DFT results

CaScNTe (P4/nmm) by DFT-HSE06 => calculated E_g (direct) 2.19 eV, crystal density 4.28 g/cm³, E_hull (compound itself excluded from the hull) 394 meV/atom
Mn5F16 (P-1) by r2SCAN+U => atomic volume 13 Å³/atom
CaCeF6 (Pmma), spin-restricted by DFT-r2SCAN => formation energy per atom -4.1 eV/atom
Cs4Ag2Te3 (C2/c) by DFT-r2SCAN => total magnetic moment per atom 0.0 μB/atom
Gd6Ag2Au (P-62m) by DFT-r2SCAN => shear modulus G 22 GPa, modulus of elasticity in tension 59 GPa
(PCl3)(POCl3) (P-1) by r2SCAN+rVV10 => crystal density 2.10 g/cm³, E_hull (compound itself excluded from the hull) 7 meV/atom, energy of cohesion 3.07 eV/atom
FeCo2Ir2 (R3m) by DFT-r2SCAN => crystal density 14.46 g/cm³, E_hull (compound itself excluded from the hull) 127 meV/atom, energy of cohesion 5.64 eV/atom, DOS at E_F 0.73 per eV per atom
MnBeB (Pnma) by DFT-r2SCAN => total magnetic moment per atom 0.0 μB/atom
GaNbTe (I4/mmm) by DFT-r2SCAN => crystal density 7.21 g/cm³, energy of cohesion 4.18 eV/atom, DOS at E_F 0.47 per eV per atom
BaCuVSe4 (I-4) by DFT-HSE06 => calculated energy gap 1.7 eV
rhombohedral Y2Fe17 (R-3m), transition: Curie by r2SCAN linear response => linear-response Curie–Weiss temperature Θ_CW 2082 K, linear-response magnon bandwidth W 656 meV, spin wave stiffness coefficient calculated by the linear-response method 396 meV Å²
Li2WO4 (C2) by DFT-r2SCAN => atomic volume 14 Å³/atom [measured: Li2WO4 (C2/c): volume 10.36 Å³/atom (diffraction)]
MgCr3O6 (R3) by r2SCAN+rVV10 => crystal density 4.82 g/cm³, energy of cohesion 5.52 eV/atom
GdCo2Si2 (I4/mmm) by DFT-r2SCAN => crystal density 7.52 g/cm³, energy of cohesion 5.29 eV/atom, DOS at E_F 0.41 per eV per atom
GeNF (Pca2_1) by r2SCAN+rVV10 => atomic volume 12 Å³/atom
KFeGe2O6 (Fdd2) by r2SCAN+U => crystal density 3.23 g/cm³, E_hull (compound itself excluded from the hull) 97 meV/atom
WMoTe4 (Pmma) by DFT-HSE06 => calculated E_g (direct) 1.29 eV
Mn2NiAs (Cmcm) by DFT-r2SCAN => maximum local moment m_max 3.92 μB, saturation magnetization 0.00 T, magnitude of the spin polarisation P at the Fermi energy 0.0 %, E(lowest non-FM order) − E(FM) -97 meV per magnetic atom
BaVO3 (Pm-3m), double counting: following, kelvin: 600 by PBEsol+DMFT at 600 K, paramagnetic => paramagnetic DMFT band gap 0.0 eV, effective mass enhancement from dynamical mean-field theory 1.7, Sommerfeld constant per formula unit calculated within DMFT 8.9 mJ/(mol K²), largest persistent on-site moment along one axis in the paramagnetic DMFT solution 0.5 μB, largest equal-time local moment along one axis in DMFT 1.60 μB
NaMnO2 (Cm) by r2SCAN+U => crystal density 4.17 g/cm³, E_hull (compound itself excluded from the hull) 47 meV/atom [measured: NaMnO2 (β, Pmmn): density 4.2 g/cm³]
Rb3TiS3Br (P2_1), spin-restricted by r2SCAN+rVV10 => calculated energy gap 1.6 eV
pyrite PtP2 by DFT-r2SCAN => atomic volume 16 Å³/atom [measured: volume 15.40 Å³/atom (diffraction)]
VCl3 (C2/c) by r2SCAN+U => total magnetic moment per atom 0.0 μB/atom
LaSbSe (P4/nmm) by DFT-r2SCAN => atomic volume 28 Å³/atom
Ba2Bi2O2Se3 (C2/m) by r2SCAN+rVV10 => crystal density 6.74 g/cm³, E_hull (compound itself excluded from the hull) -53 meV/atom, energy of cohesion 4.33 eV/atom
LiBO2 (I-42d) by r2SCAN+rVV10 => atomic volume 7 Å³/atom [measured: LiBO2 (P21/c): volume 9.26 Å³/atom (diffraction)]
Rb2TlInTe4 (I-4) by DFT-HSE06 => calculated energy gap 1.3 eV
MnFeCo2 (P4/mmm) by DFT-r2SCAN => formation energy per atom -0.2 eV/atom
Cu3Nb4O13 (P-1) by DFT-r2SCAN => calculated E_g (direct) 1.38 eV
Li17Mn7SeO25 (Cm) by r2SCAN+U (remark: the magnetic order is undecided) => total magnetic moment per atom 0.4 μB/atom
Sr2As (R-3m) by DFT-r2SCAN => formation energy per atom -1.0 eV/atom
Ba2ZnF6 (I4/mmm) by r2SCAN0 => calculated energy gap 8.7 eV